formula, symmetry, system, method, remark, result, measured
Sc2LaAlO6, R3, "cadmium-for-aluminum substitution, 1 in 4", WC, -, calculated widest DOS gap near the Fermi level E_F 3.916 eV; calculated gap between the highest occupied and lowest unoccupied levels 0.000 eV, -
AlBAsSb, R3m, "neutral hydrogen at an interstitial site, 28-atom cell", vdW-DF-C09, -, calculated widest DOS gap near the Fermi level E_F 0.205 eV; calculated gap between the highest occupied and lowest unoccupied levels 0.000 eV, -
WMoSSe3, P3m1, "In substituting for Mo, 1 in 4", PBE+D3(BJ), doubtful, calculated widest DOS gap near the Fermi level E_F 0.407 eV, -
InAlPAs, Pmm2, "neutral As-on-In antisite, 32-atom cell", HSE06@PBE, -, calculated widest DOS gap near the Fermi level E_F 0.738 eV; calculated gap between the highest occupied and lowest unoccupied levels 0.738 eV, -
MgZnO2, P3m1, -, HSE06, -, calculated widest DOS gap near the Fermi level E_F 3.246 eV; calculated gap between the highest occupied and lowest unoccupied levels 3.246 eV, "MgZnO2 (alloy, P63mc): band gap = 4.5 eV (film)"
GeSSe, -, "iodine-for-selenium substitution in a sheet, 1 in 12", SCAN, -, calculated widest DOS gap near the Fermi level E_F 0.211 eV; calculated gap between the highest occupied and lowest unoccupied levels 0.000 eV, -
Ga5AlN6, P3m1, -, LDA, -, calculated widest DOS gap near the Fermi level E_F 2.331 eV; calculated gap between the highest occupied and lowest unoccupied levels 2.331 eV, -
W2S3Se, Cm, "phosphorus-for-sulfur substitution (site 3 of 3), 1 in 18", LDA, -, calculated widest DOS gap near the Fermi level E_F 0.805 eV; calculated gap between the highest occupied and lowest unoccupied levels 0.000 eV, -
Mg3Zn2O5, R-3m, -, r2SCAN+D3(BJ)-ATM, -, calculated widest DOS gap near the Fermi level E_F 3.121 eV; calculated gap between the highest occupied and lowest unoccupied levels 3.121 eV, -
Na3AgS2, Ibam, "neutral silver-on-sodium antisite defect (site 1 of 2), 24-atom cell", HSE06, -, calculated widest DOS gap near the Fermi level E_F 2.973 eV; calculated gap between the highest occupied and lowest unoccupied levels 2.973 eV, -
SnSiO4, C2221, -, HSE06@PBE, -, calculated widest DOS gap near the Fermi level E_F 4.731 eV; calculated gap between the highest occupied and lowest unoccupied levels 4.731 eV, -
BiSbSeTe2, -, two-dimensional structure, r2SCAN, -, calculated widest DOS gap near the Fermi level E_F 0.918 eV; calculated gap between the highest occupied and lowest unoccupied levels 0.918 eV, -
SnSSe, -, "neutral Sn vacancy (next to 2 S and 4 Se) in a sheet, 27-atom cell", PBEsol, -, calculated widest DOS gap near the Fermi level E_F 0.828 eV; calculated gap between the highest occupied and lowest unoccupied levels 0.828 eV, -
2H-stannic sulfide, -, "antimony-for-tin substitution, 1 in 9", PBE+D3(BJ), doubtful, calculated widest DOS gap near the Fermi level E_F 0.252 eV, "undoped SnS2 (P-3m1): band gap = 2.2 eV (298 K, direct)"
La2Ti2O7, Cmc21, -, r2SCAN0, -, calculated widest DOS gap near the Fermi level E_F 5.471 eV; calculated gap between the highest occupied and lowest unoccupied levels 5.471 eV, "La2Ti2O7 (P21): optical gap = 4.05 eV (from a Tauc plot, at an unstated temperature, by diffuse reflectance, on a powder)"
GeSi3O8, Cmmm, "neutral oxygen vacancy defect (site 3 of 3), 48-atom cell", HSE06, -, calculated widest DOS gap near the Fermi level E_F 3.923 eV; calculated gap between the highest occupied and lowest unoccupied levels 3.923 eV, -
NaBiSSe, R3m, "neutral bismuth vacancy defect, 28-atom cell", PBEsol, -, calculated widest DOS gap near the Fermi level E_F 1.655 eV; calculated gap between the highest occupied and lowest unoccupied levels 0.000 eV, -
α-gallium mononitride, -, -, PBE+D3(BJ), -, calculated widest DOS gap near the Fermi level E_F 1.809 eV; calculated gap between the highest occupied and lowest unoccupied levels 1.809 eV, band gap = 3.5 eV (wurtzite)
SrTiO3, P4/mmm, "Bi substituting for Ti, under -0.75% of biaxial strain in the (001) plane, 1 in 8", rSCAN, -, calculated widest DOS gap near the Fermi level E_F 2.076 eV; calculated gap between the highest occupied and lowest unoccupied levels 0.000 eV, undoped SrTiO3 (Pm-3m): band gap = 3.2 eV (298 K)
moly disulfide, -, "bromine-for-sulfur substitution in a sheet, 1 in 24", PBE, -, calculated widest DOS gap near the Fermi level E_F 1.532 eV; calculated gap between the highest occupied and lowest unoccupied levels 0.000 eV, -
Si6CN7, P1, close pair, PBEsol0, -, calculated widest DOS gap near the Fermi level E_F 2.918 eV; calculated gap between the highest occupied and lowest unoccupied levels 2.829 eV; highest spin magnetic moment among all atomic sites 0.430 μB, -
W2Mo2S7Te, P3m1, -, HSEsol, -, calculated widest DOS gap near the Fermi level E_F 0.413 eV; calculated gap between the highest occupied and lowest unoccupied levels 0.413 eV, -
ferroelectric LiTaO3, R3c, -, PBE0@PBE, -, calculated widest DOS gap near the Fermi level E_F 6.348 eV; calculated gap between the highest occupied and lowest unoccupied levels 6.348 eV, band gap = 4.7 eV
scandium orthoaluminate, R32, "neutral oxygen vacancy defect (next to 2 Al), 40-atom cell", B3LYP, doubtful, calculated widest DOS gap near the Fermi level E_F 3.259 eV, -